Calculated properties

Calculations on orthorhombic PdSn3P4 (Amm2, No. 38) with DFT (PBEsol) yield a volume of 24.0 Å³ per atom.
With DFT (PBEsol), we obtain for rhombohedral TiNb5B3 (R3, No. 146) a volume of 14.2 Å³ per atom.
Calculations on AlGaPbBr6 (R3) with r2SCAN+D3(BJ) yield a volume of 33.5 Å³ per atom.
With DFT (LDA), we obtain for cubic Pb2ScBiO6 (Fm-3m, No. 225) a volume of 13.9 Å³ per atom.
Calculations on tetragonal Ru2Al3 (I4/mmm, No. 139) (uniaxially strained by +1.5% along [100]) with SevenNet-l3i5 (machine-learned potential) yield a volume of 13.8 Å³ per atom.
When C10H20N6NiO8S2 (P-1) is measured, the volume is 9.36 Å³/atom (293 K, diffraction). With rVV10, we obtain for triclinic C10H20N6NiO8S2 (P-1, No. 2) a volume of 9.1 Å³ per atom.
Experimentally, IrO2 (P42/mnm) has a volume of 10.68 Å³/atom (diffraction). Calculations on cubic iridium oxide (Pa-3, No. 205) with DFT (PBEsol) yield a volume of 9.7 Å³ per atom.
With DFT (PBEsol), we obtain for tetragonal Hg2GeSiP4 (I-4, No. 82) a volume of 21.5 Å³ per atom.
Calculations on rhombohedral In4Te2SeS (R3m, No. 160) (biaxially strained by +2.25% in the (0001) plane) with PET-OMat-S+D3(BJ) (machine-learned potential) yield a volume of 32.1 Å³ per atom.
With DFT (PBEsol), we obtain for Pb3YTe4 (Cmmm) a volume of 32.7 Å³ per atom.
Calculations on cubic LuLa3O (Pm-3m, No. 221) with DFT (PBEsol) yield a volume of 26.0 Å³ per atom.
Calculations on LiNaBi2S4 (P2/m) with DFT (PBEsol) yield a volume of 22.2 Å³ per atom.
Calculations on Ag2AuIn4 (C2/m) with DFT (LDA) yield a volume of 21.8 Å³ per atom.
With DFT (LDA), we obtain for tetragonal CsNa2PSe4 (I-42m, No. 121) a volume of 28.7 Å³ per atom.
Calculations on rhombohedral Pd2AuSn4 (R-3m, No. 166) (external pressure of 2.5 GPa) with DFT (r2SCAN) yield a volume of 21.5 Å³ per atom.
Calculations on orthorhombic Cu3Te2 (Cmcm, No. 63) with BEEF-vdW yield a volume of 19.8 Å³ per atom.